{"compound": "As2In3N", "space_group": "Imm2", "method": "DFT (PBEsol)", "calculated band gap [eV]": 0.00}
{"compound": "Al5Ga3P4As4", "space_group": "P1", "system": "-4.5% uniaxial strain along [100], other dimensions held", "method": "hybrid DFT (HSE06)", "calculated band gap [eV]": 0.00}
{"compound": "HfZrTiSe6", "space_group": "P312", "system": "+1% biaxial strain in the (0001) plane", "method": "TASK", "calculated band gap [eV]": 0.79}
{"compound": "BrCl2IMn2", "space_group": "R3m", "method": "GW (G0W0@r2SCAN)", "calculated band gap [eV]": 3.92}
{"compound": "Co2GeSiTi2", "space_group": "Pmc2_1", "system": "Pmc21-type order, 25% pairs of dissimilar atoms", "method": "DFT (r2SCAN)", "formation energy [eV/atom]": -0.67}
{"compound": "GeSe", "space_group": "P6_3/mmc", "system": "+1.2% biaxial strain parallel to (10-10)", "method": "hybrid DFT (HSE06)", "calculated band gap [eV]": 0.00, "measured": "unstrained GeSe (Pnma): band gap 1.08 eV (powder, optical reflectance)"}
{"compound": "PbRuO3", "space_group": "P21/m", "system": "at 2 GPa", "method": "r2SCAN+D3(BJ)", "remark": "doubtful", "mean electron effective mass [m_e]": 2.88}
{"compound": "ScPt5As", "space_group": "P4/mmm", "method": "PET-OMat-S (machine-learned potential)", "formation energy [eV/atom]": -0.74}
{"compound": "Cu2Pt3", "space_group": "R-3m", "method": "PET-OMAD-S (machine-learned potential)", "remark": "without LO-TO splitting", "highest zone-center phonon frequency [cm-1]": 251}
{"compound": "BiNa2Rb", "space_group": "Cmcm", "method": "vdW-DF-cx", "remark": "doubtful: it includes the strain energy of another functional's geometry", "formation energy [eV/atom]": -0.36}
{"compound": "Ca5Se6Sr", "space_group": "C2/m", "method": "hybrid DFT (HSE06)", "calculated band gap [eV]": 3.05}
{"compound": "Bi5InSr2", "space_group": "Cmmm", "system": "shear strain of +2.25% between the [100] and [010] directions", "method": "DFT (r2SCAN)", "density of states within about 0.2 eV of the Fermi level [states/eV per atom]": 0.588, "energy relative to the unstrained cell [meV/atom]": 1.260, "shear stress [GPa]": 0.560}
{"compound": "BaNiO8Te2", "space_group": "R-3", "method": "PBEsol+SOC", "largest spin moment on one atom [μB]": 1.524, "largest orbital moment on one atom, in size [μB]": 0.142}
{"compound": "MgO6Sn2Sr", "space_group": "R3", "method": "MS1", "formation energy [eV/atom]": -2.23}
{"compound": "Mg4O8PbSi", "space_group": "P3m1", "method": "DFT (r2SCAN)", "volume [Å³/atom]": 11.5}
{"compound": "brannerite-type O6V2Zn", "system": "+1% [001] uniaxial strain", "method": "mBJ", "hole mass (harmonic mean over directions) [m_e]": 1.579}
{"compound": "Al5InP2As4", "space_group": "P3m1", "system": "+2% uniaxial strain along [1-100], other dimensions held", "method": "hybrid DFT (HSE06)", "mean electron effective mass [m_e]": 0.33}
{"compound": "B3In3N4P2", "space_group": "Amm2", "method": "r2SCAN+D3(BJ)", "volume [Å³/atom]": 15.4}
{"compound": "SnReMoS6", "space_group": "P3m1", "method": "PBEsol+SOC", "density of states within about 0.2 eV of the Fermi level [states/eV per atom]": 0.437, "largest spin moment on one atom [μB]": 0.623, "largest orbital moment on one atom, in size [μB]": 0.303}
{"compound": "INaO2", "space_group": "C2/c", "method": "MACE-MPA-0 (machine-learned potential)", "bulk modulus [GPa]": 23}
{"compound": "AgCa2S4Sc", "space_group": "P2/m", "system": "under uniaxial strain of +2.4% in the [100] direction, other dimensions fixed", "method": "GLLB-SC", "hole mass (harmonic mean over directions) [m_e]": 0.674}
{"compound": "FeCoPt4Ni4", "space_group": "P4mm", "method": "hybrid DFT (HSE06)", "formation energy [eV/atom]": -0.34}
{"compound": "Cd5Li4", "space_group": "I4/mmm", "method": "DFT (PBEsol)", "remark": "doubtful", "density of states within about 0.2 eV of the Fermi level [states/eV per atom]": 0.291}
{"compound": "Co2PdPt4", "space_group": "I4mm", "method": "MACE-MPA-0 (machine-learned potential)", "volume [Å³/atom]": 14.4}
{"compound": "Y2Zn2Cu", "space_group": "C2/m", "method": "DFT (PBEsol)", "remark": "without LO-TO splitting", "highest zone-center phonon frequency [cm-1]": 209}
{"compound": "Ge4NiPt3Zr4", "space_group": "Pm", "method": "AM05", "remark": "doubtful: the average over energy may be far from the value at the Fermi level itself, and can even change the other way", "density of states within about 0.4 eV of the Fermi level [states/eV per atom]": 0.342}
{"compound": "InLaSeTe", "space_group": "R3m", "method": "DFT (PBEsol)", "hole mass (harmonic mean over directions) [m_e]": 0.237}
{"compound": "K2Ag2TiS4", "space_group": "P1", "method": "DFT (PBEsol)", "formation energy [eV/atom]": -0.89}
{"compound": "CoGe2V5", "space_group": "P-4m2", "method": "DFT (LDA)", "density of states within about 0.2 eV of the Fermi level [states/eV per atom]": 0.809}
{"compound": "chalcopyrite AgGaTe2", "system": "+1% [110] uniaxial strain", "method": "hybrid DFT (HSE06)", "lattice constant a [Å]": 6.407, "lattice constant c [Å]": 12.07, "density [g/cm³]": 5.803, "mean distance to the nearest neighbour [Å]": 2.681, "shortest distance from Te to its first shell of neighbours [Å]": 2.642, "longest distance from Te to its first shell of neighbours [Å]": 2.807, "measured": "unstrained AgGaTe2 (chalcopyrite, I-42d): a = 6.301, c = 11.96 Å (298 K), density 6.05 g/cm³ (X-ray)"}
{"compound": "Pt3Se10SnZr", "space_group": "P3m1", "system": "+1.6% biaxial strain parallel to (0001)", "method": "DFT (LDA)", "density of states within about 0.4 eV of the Fermi level [states/eV per atom]": 0.231}
{"compound": "F6InMnV", "space_group": "P312", "system": "under uniaxial strain of -3.6% in the [11-20] direction, other dimensions fixed", "method": "DFT (r2SCAN)", "largest spin moment on one atom [μB]": 4.601, "uniaxial stress, positive in tension [GPa]": -2.861}